DFT results

Compound & Space group & System & experiment & Theory & Remark & Result \\
\hline
C22H18O2 & P-1, triclinic & at 1 GPa & - & DD-PBE0 & - & calculated smallest valence-to-conduction band gap at the same k-point 4.239 eV \\
MnZn4Cd2 & I4/mmm & - & - & r²SCAN+rVV10 & not the ground state & cell volume per atom 17 Å^3/atom \\
NaBaAgHfS4 & I-4 & - & - & WC & - & mh* (harmonic average over directions) 0.826 mₑ \\
Ga2Al2P3Sb & R3m, rhombohedral & - & - & PET-MAD-S 1.6 (machine-learned potential) & - & incompressibility 69 GPa \\
Nb5Ir7 & Pmm2, orthorhombic & at 12 GPa & - & r2SCAN & - & length of lattice vector a 2.789 Å; cell length b 13.54 Å; unit-cell edge length c 4.771 Å; crystallographic density Dx 16.69 g/cc; average nearest-neighbor distance ⟨dNN⟩ 2.720 Å; minimum first-shell distance around Ir 2.696 Å \\
LaYMgAl & P4mm, tetragonal & on the lattice of LaYAgAl & - & LDA & - & DOS within ~0.2 eV of EF 0.894 states/eV per atom \\
NdAgSeTe & R-3m, rhombohedral & - & - & MACE-MPA-0+D3(BJ) (machine-learned potential) & - & cell volume per atom 28 Å^3/atom \\
MgZn4Se4Te & Imm2, orthorhombic & -3.6% biaxial strain in the (001) plane, other dimensions held & - & PET-MAD-S 1.6+D3(BJ) (machine-learned potential) & - & E(ε) − E(0) 26.53 meV/atom; average in-plane stress (tensile positive) -5.307 GPa \\
Ca2CrO3Cl & P4/nmm, tetragonal & - & - & r²SCAN+rVV10 & - & heat of formation -2.9 eV per atom \\
BaSrMgLaTe4 & P2/m, monoclinic & - & - & r2SCAN & - & θD from the mean sound velocity 204.4 K \\
MnSe2 & P-3m1, trigonal & spins 120° spiral & - & LDA & doubtful & energy relative to the solution from a ferromagnetic initial guess 15.58 meV per Mn atom \\
MgAl2O4 & R3m & -3.6% uniaxial strain along [11-20] & unstrained MgAl2O4 (Fd-3m): volume = 9.42 Å³/atom (diffraction) & HSEsol & - & cell volume per atom 9 Å^3/atom \\